Computed values

GaInO3 in R3c, temperature: 300; Boltzmann equation in PET-OMAD, on a structure that the potential relaxed and DFT didn't; share of the lattice thermal conductivity that is tunnelling between modes at 300 K by the Boltzmann equation in a learned potential 5 %; share of the heat-carrying phonons' scattering that is by four-phonon collisions at 300 K by the Boltzmann equation in a learned potential 5 %; free path beyond which half of the heat is carried at 300 K by the Boltzmann equation in a learned potential 47.3 nm
Ga3ReTi4 in I4/mcm; DFT (PBE); energy of formation -0.41 eV per atom
ThS2 in P-62m; DFT (r2SCAN); volume 22.4 Å³ per atom [measured: ThS2 (Pnma): volume = 22.25 Å³/atom (diffraction)]
ZrSiTe in I4/mmm; r2SCAN+rVV10; net moment 0.00 μB per atom
PbLi2GeO4 in I-42m; DFT (r2SCAN) (remark: without LO-TO splitting); top optical phonon 720 cm⁻¹
Li4AgH3 in R-3m; vdW-DF3-opt2; energy of formation -0.39 eV per atom
PtRhLa2P2 in P-6m2; DFT (PBEsol); logarithmic mean energy of the phonons that couple 12.7 meV; London penetration depth without defects 73 nm; coherence length without defects 618 nm; product of λ and the phonons' mean square energy 149 meV²
LiCuSb in F-43m; r2SCAN, for the best-conducting or the mean polarisation; energy of the lowest plasmon for the best-conducting or the mean polarisation 2.54 eV
CdMoTi2 in P4/mmm; r2SCAN+rVV10; energy of formation -0.13 eV per atom
NaOH·2H2O in Amm2; r2SCAN+rVV10; volume 7.8 Å³ per atom
willemite (Zn2SiO4); r2SCAN+rVV10; net moment 0.00 μB per atom
half-Heusler NiMgSb; DFT (PBEsol); resistivity at 300 K of a square wire 8 nm wide 18.7 μΩ cm
La4YTh in P63/mmc; DFT (r2SCAN) (remark: the magnetic order is undecided); net moment 0.07 μB per atom
RbNaSiO3 in Pna21; hybrid DFT (HSE06); calculated least direct gap 5.96 eV
BeIrGdH2 in P6_3/mmc, element: H; a learned potential, harmonic, on a structure that the potential relaxed and DFT didn't; lowest optical phonon at Γ (negative if imaginary) by a learned potential 85 cm⁻¹; highest phonon at Γ without the LO shift by a learned potential 1963 cm⁻¹; lowest phonon among the waves that double the cell (negative if imaginary) by a learned potential 48 cm⁻¹; most imaginary phonon (negative, or 0 if there is none) by a learned potential 0 cm⁻¹; top of the phonon spectrum by a learned potential 1963 cm⁻¹; mean phonon frequency by a learned potential 615 cm⁻¹
HgGa2Se4 in I-42m; r2SCAN+rVV10; volume 25.3 Å³ per atom